First-principles data

rock-salt SnTe (space group Fm-3m, #225) by optB88-vdW → computed electronic band gap 0.24 eV [experiment: band gap 0.3 eV (0 K)]
Si4C (space group C2/m), at 6 GPa by GFN1-xTB (tight binding) → computed electronic band gap 0.00 eV [experiment: Si0.8C0.2 (alloy, amorphous): band gap 2.0 eV (film, plasma-deposited from SiH4 and C2H4)]
TaMoC<sub>2</sub> (space group P4/mmm, #123) by r2SCAN → computed electronic band gap 0.00 eV
ordered VS<sub>1.5</sub>Se<sub>0.5</sub>, nanosheet, strained +1% along both in-plane axes by HSEsol (remark: doubtful: the run may have ended in a false, metastable or unconverged electronic or spin state) → computed electronic band gap 0.82 eV
GaPO4 (space group I-4), on the lattice of AlPO4 by SCAN → computed electronic band gap 5.43 eV [experiment: unstrained GaPO4 (P3121): band gap 7.1 eV]
ordered Ge<sub>0.25</sub>Si<sub>0.75</sub>O<sub>2</sub> (space group Cmmm, #65), under biaxial strain of +0.8% in the (001) plane by PBEsol → computed electronic band gap 3.76 eV
Ge2MoCrTe6, sheet by rSCAN → computed electronic band gap 0.51 eV
Zn<sub>3</sub>BN<sub>3</sub> (space group P4/mmm, #123) by HSEsol → computed electronic band gap 0.00 eV
Ir<sub>11</sub>Ni (space group P-6m2, #187), at 6 gigapascals by r2SCAN → computed electronic band gap 0.00 eV
TiGe3O8 (space group C2/m), +2% biaxial strain in the (010) plane by PBEsol → computed electronic band gap 1.68 eV
LiBiSn<sub>2</sub>O<sub>6</sub> (space group R3, #146), at 4 gigapascals by PBE → computed electronic band gap 2.02 eV
Tl<sub>2</sub>CO<sub>3</sub> (space group C2/m, #12) by PBEsol → computed electronic band gap 2.38 eV
Sb<sub>2</sub>Se<sub>2</sub>Te (space group R-3m, #166) by PBE0@PBE → computed electronic band gap 0.86 eV
Cd<sub>3</sub>F<sub>2</sub>Br<sub>4</sub> (space group I4/mmm, #139), under biaxial strain of +1.6% in the (001) plane by PBEsol → computed electronic band gap 1.65 eV
NaBr<sub>2</sub>F (space group P4/mmm, #123), at 1 gigapascals by PBE → computed electronic band gap 0.41 eV
MgCu<sub>3</sub>O<sub>4</sub> (space group P-43m, #215), at 8 gigapascals by MS2 → computed electronic band gap 0.00 eV